First-principles data

1. chromium(II) bromide (CrBr2) (C2/m), nanosheet, 4 ML: HSE06 hybrid DFT (remark: not the ground state; doubtful: the step to a band edge, which was taken from another method's bands, may not hold here) electron affinity 3.66 eV
2. NaCl-type lanthanum arsenide, neutral arsenic vacancy (V_As), supercell size: 32 atoms: r2SCAN meta-GGA density of states within about 0.4 eV of the Fermi level 0.274 states/eV per atom
3. CuAl6 (C2/m), (100) surface, 5.6 Å film: DFT (PBE) density of states within about 0.2 eV of the Fermi level 0.510 states/eV per atom
4. zinc metaphosphate (ZnP2O6) (C2/c): PET-OMat-S (machine-learned potential) volume 12.0 Å³/atom; vs observed: volume = 11.31 Å³/atom (diffraction)
5. C4 Ge1 Si5 (Cm), neutral silicon vacancy (V_Si) (site 3 of 5), 30-atom simulation cell, with respect to the elemental phases: DFT (PBEsol) formation energy 4.97 eV
6. As4 Ru1 (P2_1/c), (010) face, thickness t = 10.2 Å: HSE06 hybrid DFT (remark: doubtful: the step to a band edge, which was taken from another method's bands, may not hold here) theoretical smallest direct gap 0.833 eV
7. Al1 Ga2 N3 (I-4m2), neutral nitrogen vacancy (V_N) (next to 4 Ga), supercell size: 30 atoms: DFT (PBE) net spin moment of the cell 0.960 μB, largest spin moment on one atom 0.080 μB
8. Nb1 P2 Ta1 (Cm): SevenNet-l3i5 (machine-learned potential) shear modulus (Hill average) 97.78 GPa, Young's modulus (Hill average) 252.7 GPa, Poisson's ratio (Hill average) 0.292, longitudinal speed of sound in a polycrystal 6.189 km/s, transverse speed of sound in a polycrystal 3.354 km/s, elastic Debye temperature 441.9 K
9. Al2 As3 Sc1 (P-6m2), neutral scandium vacancy (V_Sc), supercell size: 24 atoms: DFT (PBEsol) density of states within about 0.4 eV of the Fermi level 0.364 states/eV per atom
10. Al1 Ga1 In1 N3 (Cm), (010) face, thickness t = 14.7 Å: PET-MAD-S 1.6 (machine-learned potential) surface energy 1.77 J/m2
11. cubic ruthenium ditelluride: r2SCAN meta-GGA volume 22.3 Å³/atom; vs observed: volume = 21.75 Å³/atom (diffraction)
12. pyrite-type palladium diantimonide, (001) face, thickness t = 6.6 Å: DFT (PBEsol) (remark: doubtful) density of states within about 0.2 eV of the Fermi level 0.299 states/eV per atom